Computed values

When CuPN2 (I-42d) (+0.8% uniaxial strain along [001]) is calculated with HSE06+BSE, the refractive index at λ = 589 nm from the Bethe–Salpeter equation is 2.415.
Experiment gives unstrained BP (zinc blende, F-43m) a highest zone-centre phonon of 794 cm⁻¹ (300 K, Raman scattering). When c-BP (strained +1.5% in shear between [110] and [001]) is calculated with PBEsol+D3(BJ) (remark: without LO-TO splitting), the ω_max(Γ) is 836 cm-1.
When GaAs (ε_[111] = +2.4%, uniaxial) is calculated with GFN1-xTB (tight binding), the lowest zone-centre optic mode frequency (negative when imaginary) is 199.4 cm-1.
When wurtzite-stannite MgCu₂SiSe₄ (ε_[010] = +2.4%, uniaxial) is calculated with LDA, the total energy per atom referenced to zero strain is 2.627 meV/atom and the uniaxial stress (+ tensile, − compressive) is 1.705 GPa.